Task: estimate the PBEsol result for Nb2WV3C3 (space group R3).
Answer: energy of mixing ΔE_mix (reference states: NbVC and WVC, both in space group P3m1) -14.15 meV atom⁻¹

Q: What does r2SCAN+rVV10 give for a 2D sheet of TiSSe (space group R3m) (number of layers: 2) (remark: doubtful)?
A: The ionization potential is 6.51 eV.

Task: estimate the SevenNet-l3i5 (machine-learned potential) result for a (100)-oriented Co2ZrSi2 surface (space group I4/mmm) (3.7 Å thin film).
Answer: surface energy 2.20 J/m²

Q: What does LDA give for a (110)-oriented CsKSnCl6 surface (space group F-43m) (14.9 Å thin film)?
A: The electron affinity (EA) is 4.93 eV.

Task: estimate the Stillinger-Weber (force field) result for Cd5Hg3SSeTe6 (space group P1).
Answer: transverse sound velocity v_t of the polycrystalline aggregate 1.720 km/s and Debye temperature Θ_D from the average sound velocity 180.7 K

Task: estimate the PBE+D3(BJ) result for a sheet of TaSnSe4 (space group P2/m) (1 layer).
Answer: formation enthalpy -0.43 eV per atom

Q: What does r2SCAN give for a (010)-oriented Al5GaSb6 surface (space group Cm) (19.8 Å thin film)?
A: The ionization potential is 4.99 eV.

Q: What does r2SCAN give for a (100)-oriented alpha-PbO2-type germanium dioxide surface (space group Pbcn) (6.5 Å thin film)?
A: The surface energy is 1.81 J/m².

Task: estimate the PBE result for YSc2In2N5 (space group C2/m).
Answer: formation enthalpy -0.95 eV per atom

Q: What does PBE give for V_Hf (q = 0) (site 1 of 2) in Hf2GeSiO8 (space group I-4) (24-atom host supercell, chemical potentials taken from the elemental phases)?
A: The formation enthalpy is 16.40 eV.

Task: estimate the PBE result for a (001)-oriented magnesium oxide surface (17.0 Å thin film).
Answer: surface energy 0.89 J/m²
Experimentally, it has a surface energy of 1.2 J/m² ((001) face, extrapolated to 0 K, cleavage or contact angle).

Task: estimate the PBE result for zinc blende ZnS.
Answer: ⟨ε_∞⟩ 5.943, mean long-wavelength refractive index 2.438 and birefringence n_∥ − n_⊥ relative to the optic axis 0.000
As measured, it has an electronic permittivity of 5.13 and a refractive index of 2.25 (zincblende, at 10600 nm). As measured, ZnS (wurtzite, P63mc) has a size of the birefringence of 0.02.

Task: estimate the PET-OMAD-S (machine-learned potential) result for Pb2TeSe (space group P4/mmm).
Answer: energy of mixing ΔE_mix (reference states: PbTe and PbSe, both in space group Fm-3m) 29.89 meV atom⁻¹

Q: What does EAM (force field) give for L12 AgPt3 (space group Pm-3m)?
A: The K_0 is 258 GPa.

Task: estimate the PBE result for a (0001) thin film of CaMg2Sb2 (ca. 8 Å thick, outermost magnesium exchanged for lead) (remark: doubtful: the gap is so narrow that the bands may be crossed or inverted).
Answer: calculated E_g 0.06 eV

Q: What does AM05 give for ScInGa3AlN6 (space group Cm)?
A: The formation enthalpy is -0.82 eV per atom.

Q: What does PBE give for W substituting for Ta in HfTaC2 (space group R-3m) (14.3% W)?
A: The a-axis lattice constant is 3.209 Å, the c is 15.80 Å, the mean dopant–neighbour distance over the 6 closest atoms is 2.236 Å and the ΔV_atom/V_atom is -0.583 %.

Q: What does PBEsol give for the (010) surface of WNbO4 (space group Cmmm) (14.1 Å film)?
A: The surface energy is 1.20 J/m².

Q: What does PBE+D3(BJ) give for a sheet of 3R-NbS2 (space group R3m) (1 layer)?
A: The cleavage energy E_cl is 0.54 J/m².

Q: What does LDA give for a (100) film of NbWGe2Si2 (about 12 Å thick (on the ordered crystal's own axes), with V for the outermost Ge)?
A: The DOS within ~0.2 eV of E_F is 0.681 states/eV per atom.

Task: estimate the PBEsol result for the (100) surface of Ga4AlAs5 (space group I-4) (13.6 Å film) (remark: doubtful: it includes the strain energy of another functional's geometry).
Answer: surface energy 1.00 J/m²

Q: What does revPBE give for a (001)-oriented rock salt indium monotelluride surface (9.4 Å thin film)?
A: The DOS within ~0.2 eV of E_F is 0.457 states/eV per atom.

Task: estimate the PBEsol result for a 2D sheet of Bi2Sb2Se3Te3 (remark: doubtful).
Answer: ionization potential 5.63 eV

Task: estimate the r2SCAN result for H_i (q = 0) in fluorite-type strontium chloride (space group Fm-3m) (periodic cell with 24 atoms).
Answer: displacement d_max of the most displaced host atom 0.010 Å